Compound & Symmetry & Case & Functional & Remark & Result & expt. \\
\hline
rhombohedral Cr7MnO12 & R-3 & - & PBE+U & - & volume per atom 10.1 Å³ per atom & - \\
α-quartz SiO2 & - & - & MACE-MPA-0 (machine-learned potential) & - & volume per atom 13.4 Å³ per atom & volume 13.03 Å³/atom (diffraction) \\
Zr2GeSiO8 & Cmm2 & - & LDA & doubtful: it includes the strain energy of another functional's geometry & ΔEf -3.05 eV/atom & - \\
orthorhombic GaBAsSb & Pmm2 & +3% strain along [100], no Poisson relaxation & GGA-PBE & - & calculated energy gap 0.00 eV & - \\
In4Ga4SSe7 & P3m1 & - & r2SCAN+D3(BJ) & - & hole effective mass (harmonic mean over directions) 0.431 m0 & - \\
GeSi2 & P-3m1 & +2% biaxial strain in the (0001) plane & LDA & - & lowest zone-centre optic mode frequency (negative when imaginary) 74.79 cm-1 & - \\
monoclinic Cd10SSe9 & Cm & - & SevenNet-0 (machine-learned potential) & - & lowest zone-centre optic mode frequency (negative when imaginary) 24.30 cm-1 & - \\
monoclinic CeYCo4Si4 & C2/m & under biaxial strain of -1% in the (001) plane & LDA & - & strain energy 2.860 meV atom⁻¹; half-trace of the in-plane stress tensor (compression negative) -3.162 GPa & - \\
SnGeSb4Se8 & - & ultrathin sheet & HSE03 & - & calculated smallest valence-to-conduction band gap at the same k-point 0.860 eV & - \\
Nb2O5 & Pbam & +1.5% biaxial strain in the (010) plane, other dimensions held & HSE06@PBE & - & calculated energy gap 4.24 eV & unstrained Nb2O5 (U3O8 type): band gap 3.3 eV \\
monoclinic MgSn3O4 & Cm & - & HSE & - & calculated smallest valence-to-conduction band gap at the same k-point 1.928 eV & - \\
orthorhombic InGaAlAs3 & Imm2 & - & GGA-PBEsol & - & ΔEf -0.30 eV/atom & - \\
rhombohedral AlF3 & - & - & RPBE & - & volume per atom 12.2 Å³ per atom & volume 10.92 Å³/atom (diffraction) \\
thortveitite-type Cd2V2O7 & - & under biaxial strain of -3.6% in the (001) plane, other dimensions fixed & GGA-PBE & - & CBM effective mass 1.53 m0 & - \\
monoclinic GeSi3O8 & C2 & - & PBE+D3(BJ) & - & CBM effective mass 0.61 m0 & - \\
CdI2-type FeBr2 & - & - & rev-vdW-DF2 & - & volume per atom 24.2 Å³ per atom & volume 25.63 Å³/atom (293 K, diffraction) \\